Computed values

LaNiSb (P6_3/mmc, no. 194) / HSE06 / computed band gap: 0.0 eV
FeMn2NSn (P4/mmm, no. 123) / r²SCAN / computed band gap: 0.0 eV
CaMg7Zn5 (Imm2, no. 44) / r²SCAN / computed band gap: 0.0 eV
V(PO4)F (C2/c) / GW (G₀W₀@r2SCAN) / computed band gap: 2.2 eV
As2K4MnS8 (P2/c, no. 13) / HSE06 / computed band gap: 3.0 eV
Ba3Cu2F2O4 (I4/mmm, no. 139) / HSE06 / computed band gap: 2.3 eV
LaNi2Sc (R-3m, no. 166) / r²SCAN / computed band gap: 0.0 eV
AlGeNi14 (P4/mmm, no. 123) / r²SCAN / computed band gap: 0.0 eV
smithite (AgAsS2) / HSE06 / computed band gap: 2.4 eV [experiment: band gap 1.95 eV (powder, diffuse reflectance absorption edge)]
Al2As6Ca5 (Pbam, no. 55) / r²SCAN / computed band gap: 0.6 eV
ordered PtSe1.5S0.5 (P-3m1, no. 164) / HSE06 / computed band gap: 0.3 eV
S (C222_1, no. 20) / HSE06 / computed band gap: 2.6 eV [experiment: S (native sulfur, Fddd): band gap 2.6 eV (approximate)]
CrPaSiO6 (P-31c) / r2SCAN+U / computed band gap: 2.5 eV
Cl6Cs2GaTl (Fm-3m, no. 225) / HSE06 / computed band gap: 3.2 eV
Cl6Cs2Pu (P-3m1, no. 164) / r2SCAN+rVV10 / computed band gap: 1.2 eV
Po2SSb2 (R-3m, no. 166) / HSE06 / computed band gap: 0.0 eV
HSeTaTe (R3m, no. 160) / HSE06 / computed band gap: 1.9 eV
C7H4CuN4O3 (P-1, no. 2) / r2SCAN+rVV10 / computed band gap: 0.7 eV
GeMnO6Sn (P4_2nm, no. 102) / HSE06 / computed band gap: 2.4 eV
Cd2Cl7Na3 (Cmc2_1, no. 36) / HSE06 / computed band gap: 4.6 eV
C6H15BrN2O4 (P2_1, no. 4) / HSE06 / computed band gap: 6.6 eV
Br4I3Nb3Se (P3m1, no. 156) / HSE06 / computed band gap: 1.5 eV
InSe2 (C2/m, no. 12) / GW (G₀W₀@r2SCAN) / computed band gap: 1.0 eV
NaLiGe2Br6 (C2/c) / HSE06 / computed band gap: 3.9 eV
PrPm2N3 (P-3m1) / HSE06 (remark: 4f levels left out) / computed band gap: 0.6 eV
Po2Sb2Se (R-3m, no. 166) / HSE06 / computed band gap: 0.0 eV
BBa2ClO3 (P-3m1, no. 164) / HSE06 / computed band gap: 4.8 eV
GeLaRh2Sb (P4/nmm, no. 129) / r²SCAN / computed band gap: 0.0 eV
BiPd2Te3 (P-3m1, no. 164) / HSE06 / computed band gap: 0.0 eV
CuGeNiRh (F-43m, no. 216) / r²SCAN / computed band gap: 0.0 eV
Rb5Nb2S4Cl9 (Immm) / HSE06 / computed band gap: 2.6 eV
LiEuBS3 (Pnma) / r²SCAN / computed band gap: 0.5 eV